First-principles data

| formula | symmetry | case | experimental value | method | remark | result |
|---|---|---|---|---|---|---|
| InGdPtGe2 | I-4m2 | - | - | SevenNet-l3i5 (machine-learned potential) | without LO-TO splitting | highest-frequency Γ mode without LO–TO splitting 227 cm-1 |
| KLiCu2Br4 | I222 | +0.5% uniaxial strain along [010] | - | CHGNet 0.3.0 (machine-learned potential) | - | energy relative to the unstrained structure 0.024 meV atom⁻¹; longitudinal stress in uniaxial tension (+) or compression (−) 0.056 GPa |
| MoPd | Pmma | - | - | PBEsol | - | N(E) within ~0.2 eV of EF 0.821 states/eV per atom; average Fermi velocity 3.723 10⁵ m/s; direction-averaged ωp 5.400 eV; mean ρ0 × λ over crystal directions 8.287 10⁻¹⁶ Ω m² |
| TiVGe | P4/nmm | - | - | HSE06 | - | C33 355.1 GPa; C44 100.5 GPa; ν_VRH 0.347 |
| RbCl2F | P4/mmm | +0.5% uniaxial strain along [100] | - | vdW-DF-C09 | - | energy relative to the unstrained structure 0.053 meV atom⁻¹; longitudinal stress in uniaxial tension (+) or compression (−) 0.136 GPa |
| Ge4SSeTe2 | Pm | - | - | r2SCAN | - | effective mass of electrons 0.23 mₑ |
| Sc3Ga | I4/mmm | - | - | r2SCAN | doubtful | ab-plane unscreened plasma frequency 2.183 eV |
| Al3GaO4 | P1 | - | - | r2SCAN | - | density 3.013 g/cc; average nearest-neighbor distance ⟨dNN⟩ 1.805 Å; lattice parameter a 5.004 Å; cell length b 5.006 Å; unit-cell parameter c 5.650 Å; average distance from Ga to its 3 nearest neighbors 1.938 Å |
| Co2AlGe2 | P-3m1 | -2% biaxial strain in the (0001) plane | - | LDA | - | mean atomic volume 12.6 A^3/atom |
| Lu3AgGa2 | P4/mmm | - | - | r²SCAN+D3(BJ) | - | N(E) within ~0.2 eV of EF 0.569 states/eV per atom |
| Li6YLuAs4 | C2/m | - | - | PBEsol | without LO-TO splitting | highest-frequency Γ mode without LO–TO splitting 471 cm-1 |
| beta′-Ni2TiAl | - | - | - | r2SCAN | - | enthalpy of formation -0.64 eV per atom |
| Na2HfTeO6 | R-3 | - | - | PBEsol | without LO-TO splitting | highest-frequency Γ mode without LO–TO splitting 838 cm-1 |
| ottemannite (Sn2S3) | Pnma | +0.5% uniaxial strain along [010] | Sn2S3 (Pnma): a = 8.878, b = 3.751, c = 14.02 Å (diffraction, on the paper's own axes); unstrained Sn2S3 (ottemannite, Pnma): density 4.87 g/cm³ (synthetic) | HSE06 | - | lattice parameter a 9.236 Å; cell length b 3.760 Å; unit-cell parameter c 14.57 Å; density 4.378 g/cc; average nearest-neighbor distance ⟨dNN⟩ 2.552 Å; minimum first-shell distance around S 2.508 Å |
| niobium(II) sulfide | P-6m2 | -1% biaxial strain in the (10-10) plane | - | HSE06 | without LO-TO splitting | highest-frequency Γ mode without LO–TO splitting 390 cm-1 |
| Pb6Se3S2 | C2/m | - | - | PET-OMat-S (machine-learned potential) | - | Voigt–Reuss–Hill shear modulus 15.32 GPa; isotropic Young's modulus in the Voigt–Reuss–Hill (VRH) scheme 39.99 GPa; highest Gamma-point phonon wavenumber of the calculated cell 189.8 cm-1; E_mix (ref. Pb6S5 and Pb6Se5, both C2/m) 5.727 meV atom⁻¹; ν_VRH 0.305; longitudinal wave velocity of the polycrystalline aggregate 2.652 km s⁻¹ |
| SnVS3Se | P3m1 | - | - | LDA | - | calculated band gap Eg 0.00 eV |
| Ta2CrRu | P4/mmm | - | - | BEEF-vdW | without LO-TO splitting | highest-frequency Γ mode without LO–TO splitting 291 cm-1 |
| rubidium hexafluoridobromate(V) | R-3m | - | RbBrF6 (R-3): highest zone-centre phonon 564 cm⁻¹ (powder, Raman spectroscopy at room temperature) | PBEsol | without LO-TO splitting | highest-frequency Γ mode without LO–TO splitting 556 cm-1 |
| AgBC4P2N2 | Cmm2 | - | - | PBEsol | doubtful | effective mass of electrons 3.00 mₑ |
| Pt5Se6Te4 | P3m1 | +2.25% uniaxial strain along [11-20] | - | r²SCAN+D3(BJ) | - | N(E) within ~0.4 eV of EF 0.308 states/eV per atom; energy relative to the unstrained structure 4.260 meV atom⁻¹; longitudinal stress in uniaxial tension (+) or compression (−) 2.795 GPa |
| BeZn2CdTe4 | P-42m | - | - | HSE06 | - | mean atomic volume 28.6 A^3/atom |
| Ca2SnF8 | C2/m | +0.75% shear strain between [010] and [001] | - | r2SCAN | without LO-TO splitting | highest-frequency Γ mode without LO–TO splitting 626 cm-1 |
| TaSnSSe3 | P3m1 | +1.5% shear strain between [11-20] and [1-100] | - | HSE06+D3(BJ) | - | N(E) within ~0.2 eV of EF 0.280 states/eV per atom; energy relative to the unstrained structure 0.756 meV atom⁻¹; shear stress σs 0.769 GPa |